First-principles data

Task: estimate the MACE-MPA-0 (machine-learned potential) result for a neutral missing C atom (V_C) (site 3 of 4) in ZrTa7C8 [I4/mmm] (32-atom supercell, referenced to the pure elements).
Answer: defect formation energy 0.53 eV

Task: estimate the DFT (PBEsol) result for CoAg [P-6m2].
Answer: volume 13.8 Å³/atom

Task: estimate the DFT (r2SCAN) result for ordered GaP0.4As0.6 [R3m].
Answer: calculated smallest direct gap 1.046 eV
In the lab, GaP0.4As0.6 (alloy, F-43m) shows a band gap of 1.91 eV (300 K).

Task: estimate the DFT (r2SCAN) result for ordered Mg0.2Zn0.8O [I4/mmm].
Answer: lattice constant a 3.010 Å and lattice constant c 21.28 Å

Task: estimate the DFT (PBE) result for rock-salt ScN [Fm-3m].
Answer: volume 11.5 Å³/atom
Experimentally, ScN (Fm-3m) has a volume of 10.94 Å³/atom (diffraction).

Task: estimate the PBE+rVV10L result for a neutral In vacancy in Ti4InAlC2 [P-6m2] (32-atom cell, from the pure elements) (remark: doubtful: it includes the strain energy of another functional's geometry).
Answer: defect formation energy 2.16 eV

Q: What does HSE06@PBE give for the (11-20) surface of InGaAl2N4 [P3m1] (8.1 Å film)?
A: The calculated band gap is 2.35 eV.

Q: What does DFT (PBEsol) give for ordered Al0.5Ga1.5O3 [R3]?
A: The volume is 9.4 Å³/atom.

Q: What does MS2 give for a neutral missing S atom (V_S) in rock-salt BaS [Fm-3m] (cell size N_atoms = 32) (remark: doubtful: the moment doesn't fit the electron count, so bands are partly filled on this k-mesh)?
A: The net spin moment of the cell is 0.750 μB and the largest spin moment on one atom is 0.012 μB.

Q: What does DFT (PBEsol) give for the (11-20) face of ordered Ga0.5Al0.5As [P3m1] (t_film = 10.0 Å)?
A: The mean distance to the nearest neighbour is 2.441 Å, the distance between the film's outermost nuclei is 8.435 Å and the shortest distance between two atoms is 2.406 Å.

Q: What does AM05 give for SnPb2CdZnSe5 [Cm] (remark: doubtful: it includes the strain energy of another functional's geometry)?
A: The energy of formation is -0.47 eV/atom.

Q: What does PW91 give for the (001) face of stishovite (SiO2) (t_film = 5.4 Å)?
A: The ionization energy is 8.02 eV.
Experiment gives SiO2 (amorphous) an ionisation energy of 9.4 eV.

Q: What does DFT (PBE) give for ordered Ta0.5Nb0.5B [Amm2]?
A: The density of states within about 0.4 eV of the Fermi level is 0.217 states/eV per atom.

Task: estimate the GFN1-xTB (tight binding) result for wurtzite SiC.
Answer: volume 11.3 Å³/atom
When it is measured, the volume is 10.34 Å³/atom (diffraction).

Q: What does DFT (LDA) give for a two-dimensional structure of VSe2 [P-3m1] (4L) (remark: not the ground state)?
A: The net moment is 0.00 μB/atom.

Q: What does DFT (PBE) give for jacobsite (Fe2MnO4) (remark: not the ground state; doubtful)?
A: The energy of formation is -1.16 eV/atom.
When Fe2MnO4 (Fd-3m) is measured, the formation enthalpy is -1229 kJ/mol (298 K).

Task: estimate the DFT (PBEsol) result for a thin (001)-oriented layer of YN (approximately 7 Å thick, with Gd on the outermost Y sites).
Answer: largest spin moment on one atom 6.791 μB

Task: estimate the DFT (PBEsol) result for Bi replacing Sb (Bi_Sb) in NaCl-type GdSb (site fraction 1/16).
Answer: lattice constant a 6.180 Å, mean distance from the doped site to its 6 nearest neighbours 3.118 Å and change in volume per atom 0.381 %

Task: estimate the DFT (r2SCAN) result for a sheet of AlTe.
Answer: electron affinity 3.20 eV

Task: estimate the hybrid DFT (HSE06) result for the (001) face of huebnerite MnWO4 (t_film = 5.0 Å).
Answer: calculated band gap 4.06 eV

Q: What does LDA (VWN) give for SnSSe [P3m1]?
A: The hole mass (harmonic mean over directions) is 0.716 m_e.

Task: estimate the r2SCAN+rVV10 result for the (110) surface of Ta3Mo3N4 [P4mm] (6.4 Å film).
Answer: density of states within about 0.2 eV of the Fermi level 0.545 states/eV per atom

Task: estimate the DFT (r2SCAN) result for ordered In0.75Al0.25As0.625P0.125Sb0.25 [Imm2].
Answer: density 5.108 g/cm³, mean distance to the nearest neighbour 2.553 Å, lattice constant a 8.598 Å, lattice constant b 8.633 Å, lattice constant c 12.19 Å and mean distance from P to its 4 nearest neighbours 2.579 Å

Q: What does DFT (PBEsol) give for the (0001) face of Pt2Ni [P-3m1] (t_film = 6.5 Å) (remark: doubtful)?
A: The density of states within about 0.2 eV of the Fermi level is 1.511 states/eV per atom.

Q: What does DFT (PBE) give for the (100) face of ordered InP0.6As0.4 [I-4m2] (t_film = 8.4 Å)?
A: The ionization energy is 5.04 eV.

Task: estimate the DFT (PBE) result for a neutral missing Ca atom (V_Ca) in CaPbF4 [R-3m] (biaxial ε∥ = -1% in (0001) ({111} in cubic indices), 24 atoms/cell).
Answer: calculated widest gap near the Fermi level 4.023 eV and calculated gap between filled and empty levels 0.614 eV

Task: estimate the DFT (PBE) result for neutral interstitial Hg (Hg_i) in ordered Zn0.5Hg0.5Se0.5Te0.5 [R3m] (28-atom supercell, referenced to the pure elements).
Answer: defect formation energy 1.18 eV

Task: estimate the PBEsol+SOC result for a thin (0001)-oriented layer of Ni2In3 (approximately 11 Å thick, with Si on the outermost In sites).
Answer: calculated band gap 0.00 eV

Task: estimate the PW91 result for the (0001) face of beta-Si3N4 (t_film = 4.4 Å).
Answer: electron affinity 4.68 eV
In experiments on Si3N4 (amorphous), the electron affinity is 2 eV.

Task: estimate the DFT (PBE) result for the (11-20) face of NaYO2 [R-3m] (t_film = 5.1 Å).
Answer: ionization energy 3.84 eV

Q: What does DFT (PBEsol) give for YNi2Si2 [I4/mmm]?
A: The volume is 14.6 Å³/atom.
Experimentally, YNi2Si2 (I4/mmm) has a volume of 14.97 Å³/atom (diffraction).

Q: What does PBE+D3(BJ) give for the (111) face of Ag [Fm-3m] (t_film = 12.0 Å)?
A: The density of states within about 0.2 eV of the Fermi level is 0.279 states/eV per atom.